First-principles data

Q: What does r2SCAN give for Br2HK [I4/mcm, No. 140]?
A: The calculated band-gap energy is 5.2 eV.

Q: What does rev-vdW-DF2 give for platinum digermanide [Fm-3m, No. 225] (on the lattice of PtSn2)?
A: The electronic DOS in a window of about ±0.2 eV centered on the Fermi energy is 0.608 states/eV per atom.

Q: What does HSE06 give for rock-salt cadmium sulfide (remark: without LO-TO splitting)?
A: The ω_max(Γ) is 128 cm^-1.
In experiments on CdS (F-43m), the highest zone-centre phonon is 246 cm⁻¹ (film, 4.1 nm, 100 K, in situ resonant Raman).

Task: estimate the PBEsol result for AgLuO2 [P63/mmc, No. 194].
Answer: lowest zone-center optical phonon frequency (negative if imaginary) 22.56 cm^-1, average ε_∞ 5.418, n_∞ (orientational average) 2.328 and birefringence (n_e − n_o) -0.086

Q: What does PBEsol give for La3As2S [Immm]?
A: The electronic DOS in a window of about ±0.2 eV centered on the Fermi energy is 0.303 states/eV per atom, the modulus of rigidity (Hill average) is 43.83 GPa, the aggregate Young's modulus Y (VRH) is 110.5 GPa, the Poisson's ratio (Voigt–Reuss–Hill average) is 0.260, the aggregate compressional wave velocity V_P is 4.712 km/s and the shear sound speed (polycrystalline) is 2.682 km/s.

Q: What does HSE06 give for antifluorite lithium telluride?
A: The calculated band-gap energy is 3.2 eV.

Q: What does HSE06 give for AsBiK2Na4 [Pmm2, No. 25] (remark: without LO-TO splitting)?
A: The ω_max(Γ) is 205 cm^-1.

Q: What does HSE06 give for sodium hydrogen selenide [Amm2, No. 38]?
A: The calculated lowest direct bandgap is 3.043 eV and the hole conductivity effective mass (directional harmonic mean) is 0.797 m_0.

Q: What does PBEsol give for ordered ZrTiGe0.5Si0.5 [P4mm, No. 99] (remark: without LO-TO splitting)?
A: The ω_max(Γ) is 347 cm^-1.

Task: estimate the CAM-B3LYP result for ordered SrSe0.25Te0.75 [Cmmm, No. 65] (remark: without LO-TO splitting).
Answer: ω_max(Γ) 159 cm^-1

Q: What does PBEsol give for BaCu2GaGe [I-4m2, No. 119]?
A: The basal-plane resistivity scaling figure of merit (ρ_0λ) is 10.01 10⁻¹⁶ Ω m², the ρλ figure of merit for c-axis transport is 26.78 10⁻¹⁶ Ω m², the Poisson's ratio (Voigt–Reuss–Hill average) is 0.302, the aggregate compressional wave velocity V_P is 3.765 km/s, the shear sound speed (polycrystalline) is 2.006 km/s and the θ_D from elastic constants is 246.9 K.

Q: What does HISS give for InLaMgZn2 [I-4m2, No. 119]?
A: The electronic DOS in a window of about ±0.2 eV centered on the Fermi energy is 0.443 states/eV per atom.